Crystal, Symmetry, System, Functional, Remark, Result, experimental value
C6H6IP, P2_1/m, under an applied pressure of 2 GPa, HSE06+BSE, -, lowest direct exciton binding energy 1.034 eV; excitation energy of the lowest-lying bright excitonic state 2.819 eV, -
C26H12Te8, P-1, -, mBEEF, -, directionally averaged hole effective mass (harmonic mean) 1.302 m_0, -
Zn2InSb2, I4/mmm, biaxially strained by +2.4% in the (110) plane, HSE12s, -, "near-Fermi-level density of states (DOS, window half-width ≈ 0.2 eV) 0.281 states/eV per atom; strain energy per atom 4.724 meV/atom; mean in-plane stress (negative in compression) 1.082 GPa", -
FeAl, Pm-3m, -, MACE-MPA-0 (machine-learned potential), -, cell volume per atom 12 A^3/atom, volume 12.32 Å³/atom (diffraction)
RbLiGeF6, P312, biaxially strained by +3% in the (11-20) plane, WC, -, cell volume per atom 16 A^3/atom, -
Na2CdGeSe2Te2, Fmm2, -, SevenNet-0 (machine-learned potential), without LO-TO splitting, highest Γ-point phonon frequency 238 cm⁻¹, -
Hg3SeTe2, I-4m2, under an applied pressure of 4 GPa, Stillinger-Weber (force field), -, cell volume per atom 29 A^3/atom, -
SnIrSSe3, Pm, -, r2SCAN+rVV10, -, density 7.451 g/cc; mean nearest-neighbour (NN) spacing 2.472 Å; lattice parameter a 5.267 Å; b-axis lattice constant 3.729 Å; c-axis length 6.580 Å; interaxial angle β in the conventional cell 90.77 °, -
VFe, P4/nmm, -, r2SCAN, doubtful, total magnetic moment per atom 0.7 μB/atom, "VFe (CuZn type, Pm-3m): saturation moment per atom 0.49 μB (0 K, ordered state)"
rutile VO2, P42/mnm, -, SevenNet-0 (machine-learned potential), -, cell volume per atom 10 A^3/atom, volume 9.77 Å³/atom (diffraction)
Ca2Mg2SiGe, Pmc2_1, -, HSE06, -, calculated band gap 0.3 eV, -
chalcopyrite MgSiP2, -, -, HSE06, -, cell volume per atom 21 A^3/atom, volume 20.65 Å³/atom (diffraction)
Ti3MoAl2, P-3m1, -, vdW-DF-C09, "doubtful: the average over energy may be far from the value at the Fermi level itself, and can even change the other way", "near-Fermi-level density of states (DOS, window half-width ≈ 0.2 eV) 0.454 states/eV per atom", -
ZnSc4As4S, R3m, -0.5% strain applied along the [11-20] axis, PBEsol, -, cell volume per atom 26 A^3/atom, -
Ba2MnWO6, I4/mmm, -, AK13, not the ground state, total magnetic moment per atom 0.5 μB/atom, -
TaNb2BiO10, Cm, at 8 GPa, MS2, doubtful, average electron effective mass 1.73 m_0, -
NbSe, Cmcm, -, SCAN, -, "near-Fermi-level density of states (DOS, window half-width ≈ 0.4 eV) 0.676 states/eV per atom", -
CaLa2Ag6, P6/mmm, -, r2SCAN, -, "near-Fermi-level density of states (DOS, window half-width ≈ 0.2 eV) 0.726 states/eV per atom", -
K3TeF, Pm-3m, -, GW (G₀W₀@LDA), -, calculated smallest direct gap 3.899 eV, -
Hf2V3Cu, R-3m, -, MACE-MPA-0 (machine-learned potential), -, C44 43.20 GPa; polycrystalline Poisson's ratio ν (Hill average) 0.360; longitudinal wave velocity of the polycrystalline aggregate 4.176 km s⁻¹; v_t (polycrystal) 1.952 km s⁻¹; Θ_D (elastic) 259.6 K, -
SiI3At, Pmn2_1, under an applied pressure of 2 GPa, r2SCAN+D3(BJ), -, cell volume per atom 37 A^3/atom, -
SrCu2GeSb2, P-3m1, -, r2SCAN, -, cell volume per atom 23 A^3/atom, -
CoTeMoO6, P21212, -, r2SCAN+rVV10, not the ground state, largest on-site spin moment 2.646 μB, "ordered moment 3.13 μB (for Co, 10 K, powder neutron diffraction)"
ZnNiPd6, P4/mmm, -, optPBE-vdW, -, "near-Fermi-level density of states (DOS, window half-width ≈ 0.2 eV) 1.504 states/eV per atom; spin polarization P close to the Fermi level -26.98 %; largest on-site spin moment 0.438 μB", -